Computed values

According to r²SCANh, Ba24Mo7SeO48 (space group P-1) has a bandgap calculated with spin–orbit coupling (SOC) of 3.43 eV, a crystallographic density D_x of 6.01 g/cm3 and a decomposition energy ΔE_d (compound minus competing phases) of 24 meV/atom.

At the r²SCAN+rVV10 level, Cu2CdSnTe2Se2 (space group Fmm2) shows a ΔE_f of -0.32 eV atom⁻¹.

According to r²SCAN, TbCu4Cd (space group F-43m) (remark: 4f moments left out) has a net magnetic moment μ of 0.00 μB/atom.

At the r²SCAN level, a (20-1)-oriented surface of Y7Ga16Sb (space group Cm) shows a surface formation energy of 0.99 J/m².

According to r²SCAN, Mn2Ge (space group P6_3/mmc) has an average energy of a set of vacancies of 0.43 eV.

According to r²SCAN+rVV10, ordered Mg0.25Hg0.75S (space group I-42m) has a net magnetic moment μ of 0.00 μB/atom.

At the r²SCAN level, Sc5Th2Zr3C2N8 (space group Cm) shows a calculated energy gap of 0.00 eV.

According to r²SCAN+rVV10, 1T-RhTe2 (space group P-3m1) has a cell volume per atom of 24.0 Å³ per atom. Experimentally, RhTe2 (Pa-3) has a volume of 22.27 Å³/atom (diffraction).